Simulation summary

| Compound | Symmetry | System | Functional | Result | experimental value |
|---|---|---|---|---|---|
| NbMo<sub>2</sub> | Fmmm | - | MACE-MPA-0 (machine-learned potential) | V/N 16.4 Å^3/atom | - |
| L12 Pt<sub>3</sub>Ga | - | - | DFT (PBE) | V/N 15.3 Å^3/atom | Pt3Ga (P4/mbm): volume 14.76 Å³/atom (diffraction) |
| Fe<sub>3</sub>CoPt<sub>4</sub> | C2/m | uniaxial [001] strain of +1%, laterally clamped | DFT (PBE) | electronic density of states near the Fermi level (within about 0.2 eV) 0.643 states/eV per atom; spin polarisation in the vicinity of the Fermi level -41.25 %; largest on-site spin moment 3.036 μ_B; E(ε) − E(0) 1.397 meV atom⁻¹; uniaxial normal stress (compression negative) 3.350 GPa | - |
| RuCoNi2Si8 | Cmmm | +2.25% biaxial strain in the (001) plane | GFN1-xTB (tight binding) | E(ε) − E(0) 5.466 meV atom⁻¹; half-trace of the in-plane stress tensor (compression negative) 2.406 GPa | - |